Computed values

[PET-OMat-S (machine-learned potential)] Zn6SeS2Te3 (space group P31m, no. 157), biaxially strained by +1.6% in the (0001) plane, cell otherwise fixed: strain energy per atom = 4.801 meV/atom, mean in-plane normal stress in the tension-positive convention = 1.811 GPa
[PET-OMat-S (machine-learned potential)] Ti3Ta5C4 (space group P3m1, no. 156), -3% biaxial strain parallel to (0001): average volume per atom = 13.0 Å³ per atom
[DFT-r2SCAN] ordered Hf0.6Zr0.4N (space group C2/m, no. 12): shortest N–neighbor distance in the first coordination shell = 2.214 Å, largest N–ligand distance in the first coordination shell = 2.348 Å
[PBE+D4] cubic LaAlO3 (space group Pm-3m, no. 221), -1.5% uniaxial strain parallel to [110]: strain energy per atom = 2.883 meV/atom, σ_uniaxial (tensile > 0) = -5.441 GPa
[PBE0@PBE] SiS2-type BeI2: calculated E_g^dir = 5.614 eV
[revPBE] LaAl4 (space group I4/mmm, no. 139): lowest q = 0 optical phonon frequency ν_opt (minus sign if imaginary) = 111.0 cm⁻¹
[PET-MAD-S 1.6 (machine-learned potential)] beta-CoGa, +1.6% uniaxial strain parallel to [111]: lowest q = 0 optical phonon frequency ν_opt (minus sign if imaginary) = 223.3 cm⁻¹
[DFT-PBE] CsAu (space group Pm-3m): reciprocal of the direction-averaged inverse hole effective mass = 0.221 m_0
[DFT (LDA)] Au5HCl4 (space group I4/mmm, no. 139) (remark: doubtful: it relaxed to a cell whose proportions differ from the given one's by over 8%): ΔE_f = -0.08 eV/atom
[SevenNet-l3i5 (machine-learned potential)] Hf7NbC4 (space group R3m, no. 160) (remark: without LO-TO splitting): highest optical phonon frequency at Γ = 638 cm⁻¹
[DFT-PBEsol] Al: average volume per atom = 16.2 Å³ per atom [measured: volume 16.41 Å³/atom (diffraction)]
[MACE-MPA-0 (machine-learned potential)] NaCl, at the lattice parameters of AgCl (remark: without LO-TO splitting): highest optical phonon frequency at Γ = 165 cm⁻¹ [measured: NaCl (Fm-3m): highest zone-centre phonon 164 cm⁻¹ (film, far-infrared transmission)]
[DFT-PBE] phase III KNO3, +3% strain along the [1-100] axis, no transverse cell relaxation: strain energy per atom = 0.924 meV/atom, σ_uniaxial (tensile > 0) = 0.981 GPa
[DFT (LDA)] α-Si3N4 (space group P31c, no. 159), biaxially strained by -2.25% in the (0001) plane, cell otherwise fixed: reciprocal of the direction-averaged inverse hole effective mass = 1.487 m_0
[DFT-PBE] Sn2AuIn (space group Fm-3m, no. 225) (remark: without LO-TO splitting): highest optical phonon frequency at Γ = 91 cm⁻¹
[DFT-PBEsol] tetragonal BaTiO3, +5.4% [110]/[001] shear strain (remark: doubtful: the cells may differ in a second way, such as a distortion that only some of them made, so their differences needn't come from the stated change): strain energy per atom = 10.88 meV/atom, τ = 5.625 GPa